Calculated properties

In the lab, unstrained InP (zinc blende (B3), F-43m) shows a highest zone-centre phonon of 306.9 cm⁻¹ (confocal micro-Raman). We ran GGA-PBEsol on rock-salt InP (cell parameters taken from InAs) (remark: without LO-TO splitting) and found that its top optical phonon is 108 cm⁻¹.
In experiments on unstrained In2S3 (beta, I41/amd), the highest zone-centre phonon is 368 cm⁻¹ (300 K, Raman). When epsilon-In2S3 (+0.8% (0001) biaxial strain) is calculated with MACE-MPA-0 (machine-learned potential) (remark: without LO-TO splitting), the top optical phonon is 305 cm⁻¹.
We ran GGA-PBE on TaNbP2 in Imm2 (+1.2% biaxial strain in the (010) plane) (remark: without LO-TO splitting) and found that its top optical phonon is 384 cm⁻¹.
When rhombohedral InScO3 in R32 is calculated with MACE-MPA-0+D3(BJ) (machine-learned potential) (remark: without LO-TO splitting), the top optical phonon is 606 cm⁻¹.